First-principles data

We ran r2SCAN on Hf4Ta5C5N4 in I4/mmm and found that its calculated band gap is 0.00 eV.
When thortveitite-type yttrium pyrosilicate is calculated with PBE, the calculated band gap is 4.87 eV.
When LiMnF3 in R3c is calculated with PBE, the largest atomic moment is 4.14 μB, the magnetisation is 0.00 T and the lead of parallel spins over the best other order is -44 meV per magnetic atom.
We ran HSE06 on monoclinic scandium oxyfluoride and found that its calculated least direct gap is 6.55 eV.
In experiments on CoPt (P4/mmm), the formation enthalpy is -25 kJ/mol (thermochemical compilation). We ran PBE on CoPt in P63/mmc and found that its energy of formation is -0.02 eV per atom.
We ran HSE06+D3 on Bi2ZnTiO6 (bismuth zinc titanate) in #107 and found that its calculated band gap is 2.75 eV.
We ran r2SCAN on HoAg2Si2 in #139 and found that its density is 7.99 g/cm³, its energy above competing phases is -11 meV/atom and its states at Fermi level is 0.19 per eV per atom.
We ran r2SCAN on Hf2Zr2Cu3 in P6/mmm and found that its net moment is 0.00 μB per atom.